[DFT-r2SCAN] scheelite-type calcium molybdate, uniaxial [110] strain of -1.5% (remark: without LO-TO splitting): ω_max(Γ) = 897 cm⁻¹ [observed: unstrained CaMoO4 (I41/a): highest zone-centre phonon 877 cm⁻¹ (Raman spectroscopy)]
[DFT-r2SCAN] In2Al3As3Bi2 (space group Imm2) (remark: without LO-TO splitting): ω_max(Γ) = 341 cm⁻¹
[PET-OMAD-S (machine-learned potential)] ordered Sr0.5Ca0.5ZrN2 (space group P4mm), with the lattice vectors of SrCaTi2N4 (remark: without LO-TO splitting): ω_max(Γ) = 890 cm⁻¹
[DFT-r2SCAN] cubic cesium cadmium chloride (remark: without LO-TO splitting): ω_max(Γ) = 235 cm⁻¹